| Compound | Space group | System | Method | Volume [Å³ per atom] | experiment |
|---|---|---|---|---|---|
| Rb2WO4 | C2/m | +2.25% biaxial strain in the (001) plane | DFT-PBEsol | 20.7 | unstrained Rb2WO4 (C2/m): volume 20.38 Å³/atom (diffraction) |
| TiWN2 | P4/mmm | - | SevenNet-l3i5 (machine-learned potential) | 10.0 | - |
| MgZnW2O8 | P2 | +1% uniaxial strain along [001] | DFT-PBEsol | 11.0 | - |
| Ta2O5 | Cmmm | +2% biaxial strain in the (100) plane | optB88-vdW | 14.2 | unstrained Ta2O5 (Pmmm): volume 12.73 Å³/atom (diffraction) |
| Hf4CN3 | C2/m | started as C2/m (form 2) | DFT-PBE | 11.8 | - |
| WMoO6 | P21 | - | WC | 13.4 | - |
| Mo3RuNi2Si3 | P3m1 | - | SevenNet-l3i5 (machine-learned potential) | 15.0 | - |
| ScAlP2 | P3m1 | - | DFT-PBE | 23.5 | - |
| NaSb3O9 | P6/mmm | - | DFT-PBE | 14.8 | - |
| magnesium peroxide (MgO2) | Pa-3 | -0.5% (110) biaxial strain | DFT (LDA) | 9.0 | - |
| SrIn2Se4 | Cccm | - | rSCAN | 29.8 | - |
| wurtzite aluminum antimonide | - | - | DFT-PBE | 30.1 | AlSb (F-43m): volume 28.86 Å³/atom (diffraction) |